First-principles data

| formula | symmetry | case | functional | remark | result | experiment |
|---|---|---|---|---|---|---|
| InNi2O6Sb | R3 | -1% (0001) biaxial strain | PW91+U | - | magnetic moment 0.00 μB/atom | - |
| Br2Ge3I4 | P-3m1 | -2% (0001) biaxial strain | optB88-vdW | - | volume 34.4 Å³/atom | - |
| MnFeNi2 | Pmmm | - | PET-OMat-S (machine-learned potential) | doubtful: it relaxed to a cell whose proportions differ from the given one's by over 8% | formation energy -0.03 eV/atom | - |
| MoSTe | F-43m | - | PW91 | - | density of states within about 0.4 eV of the Fermi level 0.699 states/eV per atom | - |
| GaInO6Y2 | R3 | fixed Sc2InGaO6 cell | GGA-PBEsol | - | mean distance to the nearest neighbour 1.992 Å; mean distance from the Y site to its 6 nearest neighbours 2.198 Å | - |
| BiF3 | Pnma | -3% biaxial strain in the (001) plane | GGA-PBE | doubtful | hole mass (harmonic mean over directions) 2.432 m_e | - |
| AsIn2Sb | P3m1 | - | PBE+D3 | - | lowest optical phonon at the zone centre (negative if imaginary) 32.66 cm⁻¹ | - |
| CoGaHf | P-62m | - | rSCAN | - | density of states within about 0.2 eV of the Fermi level 0.633 states/eV per atom | - |
| AlO3Sc | C2/c | - | HSEsol | - | computed band gap 5.78 eV | - |
| AsGaInP | Pmm2 | +0.75% (001) biaxial strain | GGA-PBE | - | longest distance from In to its first shell of neighbours 2.639 Å; strain normal to the (001) plane -0.706 % | - |
| S3SbTl3 | R3m | - | WC | - | electron effective mass 0.27 m_e | electron mass 0.12 m_e (10 K, from exciton line shapes in wavelength-modulated reflection) |
| Hf3O8Zr | C2/m | biaxially strained by -3% in the (001) plane, cell otherwise fixed | DFT-LDA | - | electron effective mass 0.62 m_e | - |